Experiment gives Zr0.5Ti0.5O2 (alloy, Pbcn) a band gap of 3.65 eV (diffuse reflectance at room temperature). DFT-HSE06 predicts that ordered Zr0.5Ti0.5O2 (Pmn21) has a calculated smallest direct gap of 5.008 eV. DFT-PBE gives a 2D slab of Bi2Sb2Se3Te3 (remark: doubtful) an electron affinity of 4.50 eV. DFT-PBEsol gives the MoTaN2 (10-10) surface (P-3m1) (7.5 Å slab) a mean distance to the nearest neighbour of 2.121 Å, a distance between the film's outermost nuclei of 6.223 Å and a shortest distance between two atoms of 2.087 Å. PET-OMAD-S+D3(BJ) (machine-learned potential) gives a sheet of InSb3Te6 (Pm) (1 layer) a cleavage energy of 0.77 J/m2. DFT-PBEsol predicts that a neutral iridium-site vacancy (V_Ir) (next to 1 Al, 4 Be and 3 Ga) in AlGaIr4Be2 (R-3m) (32-atom supercell) has a density of states within about 0.4 eV of the Fermi level of 0.359 states/eV per atom. DFT-PBE gives the (10-10) surface of CoPd (R-3m) (3.8 Å film) a work function of 4.48 eV. DFT-PBEsol predicts that the (001) surface plane of lithium nitride hydride (Li4NH) (I41/a) (7.4 Å slab) has a calculated band gap of 0.99 eV. DFT-PBE gives neutral oxygen at an interstitial site (O_i) in SnZnPAs (R3m) (28-atom supercell) a largest shift of a host atom of 0.545 Å. DFT-PBEsol predicts that ordered Si1.5Ge1.5N4 (R-3m) has a hole mass (harmonic mean over directions) of 0.643 m_e, a shear modulus (Hill average) of 209.1 GPa, a Young's modulus (Hill average) of 499.4 GPa, a highest zone-centre vibration of the computed cell of 878.6 cm⁻¹ and an energy of mixing from Ge3N4 and Si3N4 in the Fd-3m structure of 77.77 meV/atom. DFT-PBEsol predicts that the (100) surface of D022 VNi3 (I4/mmm) (7.0 Å film) has a surface energy of 3.01 J/m2. revPBE+D3(BJ) predicts that the (110) surface of Mg4ZnO5 (I4/mmm) (6.3 Å film) (remark: doubtful: it includes the strain energy of another functional's geometry) has a surface energy of 1.63 J/m2. As measured, Si3N4 (phase not stated) has a mean surface energy of 1.8 J/m² (powder, clean, not oxidised). MACE-MPA-0 (machine-learned potential) gives the (0001) surface of beta-Si3N4 (P63/m) (5.8 Å film) a surface energy of 2.60 J/m2. DFT-PBE gives the ordered Cd0.5Zn0.5Te (11-20) surface (R3m) (6.8 Å slab) a calculated band gap of 1.56 eV. PBE+D3(BJ) predicts that SnMg4Si3N8 (C2) has a calculated widest gap near the Fermi level of 2.935 eV and a calculated gap between filled and empty levels of 2.935 eV. When TaSe2 (P63/mmc) is measured, the work function is 5.5 eV (film, 4 layers, in-situ ultraviolet photoemission). optB88-vdW gives a 2D slab of tantalum diselenide (TaSe2) (P63/mmc) (2-layer slab) a work function of 5.56 eV. DFT-PBE gives Sc2AgNaTe4 (P4/mmm) a density of states within about 0.4 eV of the Fermi level of 0.316 states/eV per atom. When WMoS4 (alloy, P63/mmc) is measured, the optical gap is 1.87 eV (1 layer, reflectance contrast at room temperature). HSE06@PBE gives a sheet of WMoS4 (Cm) (1 layer) a calculated band gap of 2.35 eV. DFT-PBE gives the (100) surface of LiMnAsO4 (I-4) (12.4 Å film) an ionization energy of 6.05 eV. Experiment gives bulk CsCl (CsCl type, Pm-3m) a band gap of 8.3 eV (mostly low-temperature values). DFT (LDA) gives the α-cesium chloride (110) surface (Pm-3m) (5.6 Å slab) a calculated band gap of 4.49 eV. DFT-PBE predicts that the (110) surface of B2 FeRh (Pm-3m) (6.4 Å film) has a net moment of 2.12 μB/atom. DFT-PBEsol gives the HgCdSeTe (11-20) surface (R3m) (4.5 Å slab) a mean distance to the nearest neighbour of 2.626 Å, a distance between the film's outermost nuclei of 2.954 Å and a shortest distance between two atoms of 2.579 Å. DFT-PBEsol predicts that P substituting for Se in Tl3VSe4 (I-43m) (12.5% P) (remark: doubtful: the moment doesn't fit the electron count, so bands are partly filled on this k-mesh) has a calculated widest gap near the Fermi level of 0.942 eV and a calculated gap between filled and empty levels of 0.000 eV. DFT (LDA) gives aluminium chloride (AlCl3) (C2/m) a calculated band gap of 4.69 eV. DFT-PBEsol gives the Ti2YS4I (101) surface (P4/mmm) (4.1 Å slab) a density of states within about 0.2 eV of the Fermi level of 0.821 states/eV per atom. DFT-PBE predicts that the (11-20) surface of In2AlP2As (P3m1) (6.2 Å film) has a calculated smallest direct gap of 0.857 eV. SevenNet-l3i5 (machine-learned potential) gives Cd2EuAs2 (P-3m1) an energy of formation of -0.64 eV/atom. DFT-PBE predicts that a neutral P-on-Sb antisite in Al6P3Sb2As (C2) (36-atom cell, from the pure elements) has a defect formation energy of -1.08 eV. DFT-PBEsol gives Sb substituting for P (site 2 of 2) in In3P2As (P3m1) (1 in 8) a lattice constant a of 4.243 Å, a lattice constant c of 10.38 Å, a mean distance from the doped site to its 4 nearest neighbours of 2.749 Å and a change in volume per atom of 2.785 %. SCAN predicts that the wurtzite Si0.5Ge0.5 (10-10) surface (P63mc) (13.6 Å slab, dangling bonds saturated with H) has an ionization energy of 4.53 eV. DFT (LDA) gives a thin film exposing the (10-10) face of gallium nitride (GaN) (thickness t ≈ 8 Å) an electron affinity of 4.41 eV. Experiment gives TaS2 (P63/mmc) a formation enthalpy of -354 kJ/mol (powder, Kubaschewski's thermochemical tables). vdW-DF-cx predicts that 2H-TaS2 (P63/mmc) has an energy of formation of -1.30 eV/atom. Experiment gives MoSSe (P3m1) a band gap of 1.96 eV (film, 1 layer, 13 K, scanning tunnelling spectroscopy). DFT (LDA) gives a 2D slab of MoSSe (P-3m1) (2-layer slab) a calculated band gap of 0.77 eV.